First-principles data

| formula | symmetry | case | functional | mean atomic volume [Å³/atom] | measured |
|---|---|---|---|---|---|
| monoclinic Ta₂W₂Ge₃Si₅ | Pm | +1.2% uniaxial strain parallel to [001] | PBEsol | 14.6 | - |
| δ-MoN | P63mc | +0.75% uniaxial strain along [0001] | PBE | 10.2 | unstrained MoN (P63mc): volume = 10.01 Å³/atom (diffraction) |